| Compound | Symmetry | Theory | Result | observed |
|---|---|---|---|---|
| orthorhombic Ni3B | Pnma, No. 62 | r2SCAN+D3 | unit-cell parameter a 5.117 angstrom; b-axis length 6.530 angstrom; length of lattice vector c 4.318 angstrom | a = 5.222, b = 6.617, c = 4.392 Å (293 K, diffraction, on the paper's own axes) |
| CdI2-type CoBr2 | - | DFT (r2SCAN) | second-order elastic constant C33 12.5 GPa; second-order elastic constant C44 3.2 GPa; second-order elastic constant C66 21.4 GPa | - |
| B1 CaTe | - | DFT (r2SCAN) | unit-cell parameter a 6.387 angstrom | a = 6.345 Å (rocksalt) |
| δ-YH2 | - | DFT (LDA) | heat of formation -0.9 eV/atom | formation enthalpy -54 kcal/mol, or -0.781 eV/atom (298.15 K) |